Sr2CN2H2 (P-3m1) was studied in rev-vdW-DF2, where its V/N equals 16.8 A^3/atom. the Nb-W compound NbW2 (Fd-3m) was studied in r2SCAN meta-GGA, where its V/N equals 17.5 A^3/atom. Within r2SCAN meta-GGA, Ag4SO5 (I4/m) is found to have a V/N of 11.8 A^3/atom. AgF2 (Immm) (+4.5% biaxial strain in the (010) plane) was studied in r²SCAN+D3(BJ), where its V/N equals 14.0 A^3/atom. In the lab, unstrained AgF2 (Pbca) shows a volume of 13.80 Å³/atom (diffraction). Within MACE-MPA-0 (machine-learned potential), the Y-Lu-Zr-Cu compound YLuZr6Cu4 (I4mm) is found to have a V/N of 20.6 A^3/atom. Within rVV10, SnClF3 (Cmcm) (at 3 GPa) is found to have a V/N of 16.5 A^3/atom. Within r2SCAN meta-GGA, the Al-W compound AlW7 (P4/mmm) is found to have a V/N of 15.8 A^3/atom. Ba3SrCu4O8 (Cm) (+2% biaxial strain in the (010) plane) was studied in r2SCAN meta-GGA, where its V/N equals 16.4 A^3/atom.